Calculated properties

orthorhombic CaNb<sub>2</sub>O<sub>4</sub> (Pbcm, no. 57); HSE06; volume per atom: 12.5 A^3/atom [lab value: volume 12.55 Å³/atom (diffraction)]
monoclinic Ba<sub>2</sub>S<sub>2</sub>SiTe<sub>2</sub> (P2<sub>1</sub>/m, no. 11); r²SCAN+rVV10; volume per atom: 31.4 A^3/atom